Computed values

OsRuSi$_{2}$ (space group No. 4) was studied in r²SCAN, where its net magnetic moment equals 0.00 μB per atom. Within r²SCAN+rVV10, Al$_{3}$CrH$_{4}$O$_{8}$ (space group No. 160) is found to have a largest atomic moment of 2.39 μB, a magnetisation of 0.00 T and a lead of parallel spins over the best other order of -3 meV per magnetic atom. Within r²SCAN+rVV10, LiBaCl3 (space group Pm-3m) is found to have a volume of 22.5 Å³ per atom. Lu2AgCuTe4 (space group P3m1) was studied in r²SCAN+rVV10, where its static dielectric constant equals 15.7. Within HSE, Pb2DyTaO6 (space group Imm2) (remark: 4f levels left out) is found to have a calculated least direct gap of 1.43 eV. Within r²SCAN, from the Fermi surface, RuSiY (space group No. 62) is found to have a mean plasma frequency of 2.94 eV. Within r²SCAN+rVV10, HfS$_{2}$ (space group No. 29) is found to have a formation energy of -1.69 eV per atom. Within GGA-PBEsol, Cu$_{2}$HLi$_{2}$ (space group No. 166) is found to have a calculated band gap of 0.00 eV. Within r²SCAN+rVV10, AlBr$_{6}$Cs$_{2}$K (space group No. 225) is found to have a volume of 34.4 Å³ per atom. When AlHO2 (diaspore, Pnma) is measured, the size of the birefringence is 0.048 (at 589 nm, gamma minus alpha). When AlHO2 (boehmite, Cmcm) is measured, the refractive index is 1.66 (at 589 nm, average over directions). Within r²SCAN, of the electrons alone, at long wavelengths, δ-AlHO$_{2}$ (space group No. 31) is found to have a refractive index of 1.736 and a birefringence of 0.066. AlCaSi (space group No. 109) (element: Al) was studied in PBEsol, harmonic, where its root-mean-square displacement of Al along one axis at 298 K by PBEsol equals 0.174 Å. Within r²SCAN+rVV10, Li2Mg4Hf9N14 (space group C2/m) is found to have a width of the hyperbolic range of photon energy of 0.00 eV, a chroma C* of 4, a lightness L* of 53, a redness a* of -4, a yellowness b* of -1 and a least plasma energy over polarisations of 1.83 eV. Within r²SCAN, Pd2CdZn (space group I4/mmm) is found to have a volume of 15.5 Å³ per atom. cubic perovskite NaO$_{3}$Sb was studied in r²SCAN, where its electronic permittivity equals 3.69, its lowest optical vibration equals 96 cm⁻¹, its highest vibration at Γ, with the longitudinal shift equals 922 cm⁻¹ and its frequency of Na in step with its own copies equals 133 cm⁻¹. Within r²SCAN, AsTc (space group No. 190) is found to have a Fermi velocity of 2.30 10⁵ m/s. Rh2FeGa (space group Fm-3m) was studied in GGA-PBE, where its largest atomic moment equals 3.20 μB, its magnetisation equals 0.90 T, its size of the spin polarisation at Fermi level equals 86 % and its lead of parallel spins over the best other order equals 19 meV per magnetic atom. Within HSE, MgNaSb (space group No. 129) is found to have a net magnetic moment of 0.00 μB per atom. Be$_{3}$Co$_{2}$Sc (space group No. 191) was studied in GGA-PBEsol, where its net magnetic moment equals 0.00 μB per atom. In the lab, Ba(SCN)2 (C2/c) shows a volume of 21.29 Å³/atom (diffraction). Ba(SCN)2 (space group Pmn21) was studied in r²SCAN, where its volume equals 23.0 Å³ per atom. NaO$_{3}$RbTi (space group No. 15) (gap: G0W0, wavelength: 589, thickness: 500) was studied in r²SCAN+rVV10 with independent particles and G0W0's gap, where its spread of the onset of absorption between polarisations equals 0.64 eV, its absorption coefficient at 589 nm equals 0.00 per μm, its electronic permittivity by independent particles equals 3.09 and its Abbe number equals 47.7. Within r²SCAN, F$_{6}$Li$_{2}$Zr (space group No. 15) is found to have a calculated band gap of 6.38 eV. As measured, BaO3Ti (P4mm) has a smallest direct gap of 3.05 eV (298 K, optical absorption) and a density of 6.017 g/cm³ (theoretical (fully dense) density). rhombohedral BaO$_{3}$Ti (space group No. 160) was studied in HSE06+D3, where its calculated least direct gap equals 4.08 eV, its density equals 6.23 g/cm³ and its energy above competing phases equals -49 meV/atom. Within r²SCAN+D4, BiIPt (space group No. 156) is found to have a density of 10.26 g/cm³ and a states at Fermi level of 0.22 per eV per atom. Cl$_{6}$GePb$_{2}$ (space group No. 19) was studied in r²SCAN+rVV10, where its largest Brillouin figure n⁷p²/ρv equals 1020 10⁻⁹ m² s/kg, its change of the mean refractive index with pressure equals 46.14 10⁻³ per GPa, its largest stress-optic coefficient equals 24.69 per TPa and its largest acousto-optic figure of merit for longitudinal sound equals 96.93 10⁻¹⁵ s³/kg.